Calculated properties

crystal  space group  system  observed  theory  result
Ag$_{2}$MgF$_{8}$  C2/m  -  -  r²SCAN  crystallographic density D$_{x}$ 4.53 g/cm3; energy of cohesion 3.20 eV per atom
IrSbTe  P2$_{1}$3  -  -  r²SCAN+rVV10  net magnetization 0.00 μB per atom
Cu$_{5}$Si$_{2}$S$_{7}$  C2  -  Cu5Si2S7 (monoclinic): density 4.1 g/cm³  PBE  crystallographic density D$_{x}$ 3.92 g/cm3; energy of cohesion 3.78 eV per atom; DOS(E$_{F}$) 0.30 per eV per atom
cotunnite-type plumbous fluoride  -  -  density 8.24 g/cm³ (α, orthorhombic), cohesive energy 244.2 kcal/mol (PbCl2 type)  r²SCAN+rVV10  crystallographic density D$_{x}$ 8.71 g/cm3; decomposition energy (negative if stable) -205 meV atom⁻¹; energy of cohesion 4.19 eV per atom
MnAuSe$_{4}$  P2/m  -  -  r²SCAN  cell volume per atom 23.3 Å3/atom
Cu$_{3}$TeSe$_{3}$Cl  R3m  -  -  r²SCAN+rVV10  crystallographic density D$_{x}$ 5.48 g/cm3; energy of cohesion 3.29 eV per atom
phase III nitrate of potash  -  -  KNO3 (α, orthorhombic, G0_2, Pnma): density 2.109 g/cm³  r²SCANh  calculated smallest direct band-gap energy E$_{g}$,dir 4.73 eV; crystallographic density D$_{x}$ 2.23 g/cm3; decomposition energy (negative if stable) -140 meV atom⁻¹
Na$_{2}$RuTaO$_{6}$  P2$_{1}$/c  -  -  r²SCAN  cell volume per atom 11.2 Å3/atom
scheelite-type rubidium metaperiodate  -  -  -  r²SCAN  calculated smallest direct band-gap energy E$_{g}$,dir 3.28 eV
Co4RhO5(OH)5  P21  -  -  r²SCAN+U+rVV10  ΔH$_{f}$ -1.11 eV per atom
LaAl$_{2}$Ge$_{2}$  I4/mmm  -  -  r²SCAN  net magnetization 0.00 μB per atom
NaScTi$_{2}$O$_{6}$  R3  -  -  r²SCAN  crystallographic density D$_{x}$ 3.95 g/cm3; decomposition energy (negative if stable) 19 meV atom⁻¹; energy of cohesion 6.42 eV per atom
CuAuIBr  Cmme  -  -  HSE06  calculated smallest direct band-gap energy E$_{g}$,dir 1.93 eV
ZrMn$_{4}$P$_{2}$  Cmmm  -  -  r²SCAN  largest local moment 2.43 Bohr magnetons; net magnetization 0.00 T; unsigned degree of spin polarisation at E$_{F}$ 0.0 %; ferromagnetic stabilization energy relative to the lowest competing magnetic order -224 meV per magnetic atom
MnFe2O4  Pmma  -  MnFe2O4 (spinel, Fd-3m): formation enthalpy -292.8 kcal/mol (298 K, galvanic cell EMF)  r²SCAN  ΔH$_{f}$ -1.74 eV per atom
KV2O5  Cc  -  -  HSE06  calculated bandgap 3.16 eV
Cs3PO3S  P21/m  -  -  r²SCAN  ΔH$_{f}$ -2.11 eV per atom
Cs$_{2}$CuMnF$_{6}$  P4$_{2}$/mnm  -  -  r²SCAN+U  net magnetization 0.40 μB per atom
Zr2H  P-3m1  -  -  r²SCAN  crystallographic density D$_{x}$ 6.12 g/cm3; decomposition energy (negative if stable) 84 meV atom⁻¹; energy of cohesion 4.81 eV per atom; DOS(E$_{F}$) 0.71 per eV per atom
P4S5  P21/m  gap: HSE06, wavelength: 589, thickness: 500  -  r²SCAN+D4 with independent particles and HSE06's gap, at 589 nm  sub-direct-gap refractive index n(589 nm) 2.60; birefringence at 589 nm (if below the direct band gap) 0.264
dicesium disulfide  Pa$\bar{3}$  -  Cs2S2 (Immm): volume 43.97 Å³/atom (diffraction)  r²SCAN+rVV10  cell volume per atom 43.1 Å3/atom
molybdenum dioxydifluoride  Fmm2  -  MoO2F2 (phase not stated): density 3.494 g/cm³ (298 K)  r²SCAN+rVV10  crystallographic density D$_{x}$ 4.37 g/cm3; decomposition energy (negative if stable) -32 meV atom⁻¹; energy of cohesion 5.15 eV per atom
BaCuScTe$_{3}$  Cmcm  -  -  HSE06  cell volume per atom 29.5 Å3/atom
Cs$_{2}$Zn$_{3}$N$_{2}$S  P$\bar{1}$  -  -  r²SCAN  crystallographic density D$_{x}$ 4.31 g/cm3
TiVMo$_{2}$C$_{4}$  P$\bar{3}$m1  -  -  r²SCAN  crystallographic density D$_{x}$ 7.14 g/cm3; energy of cohesion 6.84 eV per atom; DOS(E$_{F}$) 0.24 per eV per atom
LiGaCrVO7  P1  -  -  r²SCAN+U  calculated smallest direct band-gap energy E$_{g}$,dir 1.03 eV
Ni$_{2}$B$_{6}$O$_{11}$  C2  -  -  r²SCAN+U  shear modulus of elasticity 142.5 GPa; Young's modulus E 345 GPa
ordered Rb$_{0.5}$K$_{0.5}$Sn  Cc  -  -  HSE06  calculated bandgap 1.16 eV
KHg$_{4}$As$_{3}$  R$\bar{3}$m  -  -  r²SCAN  ΔH$_{f}$ -0.07 eV per atom
CoBe$_{2}$  P6$_{4}$22  -  -  r²SCAN  crystallographic density D$_{x}$ 5.09 g/cm3; energy of cohesion 4.24 eV per atom; DOS(E$_{F}$) 0.431 per eV per atom
NaAu(IO$_{3}$)$_{4}$  P1  -  band gap 2.6 eV  r²SCAN  calculated bandgap 2.57 eV
Rb2PdAs2  Cmcm  -  -  r²SCAN  crystallographic density D$_{x}$ 4.58 g/cm3; energy of cohesion 2.89 eV per atom